Simulation summary

## ZrHf2Mo (P4/mmm)
DFT-PBEsol results
elastic Debye temperature: 225.6 K

## TaNb2Mo3 (P4/mmm)
DFT-r2SCAN results
resistivity times mean free path, ρλ (along c): 7.902 10⁻¹⁶ Ω m²

## rock-salt InAs
DFT-r2SCAN results
density of states within about 0.2 eV of the Fermi level: 0.543 states/eV per atom
mean Fermi velocity: 7.956 10⁵ m/s

## sphalerite ZnTe
DFT-PBEsol results
remark: without LO-TO splitting
highest zone-center phonon frequency: 186 cm-1
experiment: highest zone-centre phonon = 177 cm⁻¹ (zinc blende, single crystal, 300 K, off-resonance Raman)

## Ba2PbF6 (Immm), -0.8% biaxial strain in the (010) plane
MS-B86bl results
energy relative to the unstrained cell: 1.020 meV/atom
mean in-plane stress, positive in tension: -0.763 GPa

## CaTeF6 (C2/m)
DFT-r2SCAN results
remark: doubtful
hole mass (harmonic mean over directions): 1.454 m_e

## B3PAsSb (P3m1), at 8 GPa
N12 results
calculated smallest direct gap: 1.746 eV

## AlGa3AsSb3 (Pmm2)
PET-OMAD-S (machine-learned potential) results
lowest optical phonon at the zone centre (negative if imaginary): 50.19 cm⁻¹